Simulation summary

Task: estimate the EAM (force field) result for Ti4Fe (I4/m) (+0.8% biaxial strain in the (001) plane) (remark: without LO-TO splitting).
Answer: highest zone-center phonon 297 cm-1

Task: estimate the DFT (r2SCAN) result for tetragonal Si4C3Ge (I-42m, no. 121) (at 7.5 GPa) (remark: without LO-TO splitting).
Answer: highest zone-center phonon 783 cm-1

Q: What does PET-MAD-S 1.6 (machine-learned potential) give for tetragonal Hg2GeSiAs4 (I-42m, no. 121) (remark: without LO-TO splitting)?
A: The highest zone-center phonon is 366 cm-1.

Task: estimate the DFT-PBEsol result for cubic intermetallic FeIr7 (Fm-3m, no. 225) (remark: not the ground state; without LO-TO splitting).
Answer: highest zone-center phonon 213 cm-1

Task: estimate the DFT-PBEsol result for tetragonal intermetallic Ir3Ga2Al (P4/mmm, no. 123) (remark: without LO-TO splitting).
Answer: highest zone-center phonon 376 cm-1

In the lab, unstrained BAs (zinc blende, F-43m) shows a highest zone-centre phonon of 697.7 cm⁻¹ (single crystal, Raman spectroscopy).
Q: What does GFN1-xTB (tight binding) give for cubic BAs (F-43m) (+2% biaxial strain in the (110) plane, other dimensions held) (remark: without LO-TO splitting)?
A: The highest zone-center phonon is 678 cm-1.

Q: What does PBEsol+D3 give for Cl3F (Cmc21) (at 2 GPa) (remark: without LO-TO splitting)?
A: The highest zone-center phonon is 488 cm-1.

Task: estimate the PET-OMat-S (machine-learned potential) result for Zr3Rh6Fe2Co (C2/m) (remark: not the ground state; without LO-TO splitting).
Answer: highest zone-center phonon 231 cm-1

Q: What does DFT-PBEsol give for A15 Ti3Pt (at 1.5 GPa) (remark: without LO-TO splitting)?
A: The highest zone-center phonon is 315 cm-1.

Q: What does DFT-PBEsol give for cubic titanium germanide (Ti3Ge) (Pm-3n, no. 223) (remark: without LO-TO splitting)?
A: The highest zone-center phonon is 333 cm-1.

Task: estimate the hybrid DFT (HSE06) result for tetragonal intermetallic Co2NiAl (P4/mmm, no. 123) (-3% uniaxial strain along [110], other dimensions held) (remark: without LO-TO splitting).
Answer: highest zone-center phonon 366 cm-1

Task: estimate the hybrid DFT (HSE06) result for monoclinic potassium sodium zinc sulfide (KNaZnS2) (C2/c, no. 15) (remark: without LO-TO splitting).
Answer: highest zone-center phonon 326 cm-1

Task: estimate the DFT (r2SCAN) result for tetragonal ordered Ga0.4Al0.6N (I4/mmm, no. 139) (+3.6% shear strain between [110] and [001]) (remark: without LO-TO splitting).
Answer: highest zone-center phonon 800 cm-1

Q: What does DFT (r2SCAN) give for orthorhombic Mg3STe2 (Imm2, no. 44) (remark: without LO-TO splitting)?
A: The highest zone-center phonon is 326 cm-1.

Task: estimate the hybrid DFT (HSE06) result for tetragonal intermetallic TiPtNiZn (I-4m2, no. 119) (-2.25% uniaxial strain along [100], other dimensions held) (remark: without LO-TO splitting).
Answer: highest zone-center phonon 291 cm-1

Task: estimate the DFT (r2SCAN) result for monoclinic calcium hafnium zirconium phosphide (Ca2HfZrP4) (P2/m, no. 10) (remark: without LO-TO splitting).
Answer: highest zone-center phonon 335 cm-1

Q: What does PET-OMAD-S (machine-learned potential) give for rhombohedral Al5N2P3 (R3m, no. 160) (-2.4% uniaxial strain along [11-20]) (remark: without LO-TO splitting)?
A: The highest zone-center phonon is 674 cm-1.

Q: What does PET-OMat-S (machine-learned potential) give for L12 CrPd3 (remark: not the ground state; without LO-TO splitting)?
A: The highest zone-center phonon is 215 cm-1.

Measurements on unstrained MgTiO3 (R-3) find a highest zone-centre phonon of 714 cm⁻¹ (powder, 293 K, Raman spectroscopy).
Task: estimate the DFT-PBEsol result for geikielite (MgTiO3) (-3.6% uniaxial strain along [1-100]) (remark: without LO-TO splitting).
Answer: highest zone-center phonon 718 cm-1

Q: What does PET-OMat-S (machine-learned potential) give for Be4CdTe5 (I-4m2) (remark: without LO-TO splitting)?
A: The highest zone-center phonon is 506 cm-1.

Q: What does DFT (r2SCAN) give for monoclinic cesium barium cadmium selenide (Cs2BaCd2Se4) (C2/m, no. 12) (+3.6% uniaxial strain along [100]) (remark: without LO-TO splitting)?
A: The highest zone-center phonon is 191 cm-1.

Q: What does MACE-MPA-0 (machine-learned potential) give for L12 MnPt3 (remark: without LO-TO splitting)?
A: The highest zone-center phonon is 188 cm-1.

Q: What does DFT-PBEsol give for orthorhombic magnesium cadmium selenide (MgCd2Se3) (Cmc21, no. 36) (+2% biaxial strain in the (001) plane) (remark: without LO-TO splitting)?
A: The highest zone-center phonon is 264 cm-1.

Task: estimate the DFT (r2SCAN) result for cubic intermetallic TaRuNi4 (F-43m, no. 216) (remark: doubtful; without LO-TO splitting).
Answer: highest zone-center phonon 427 cm-1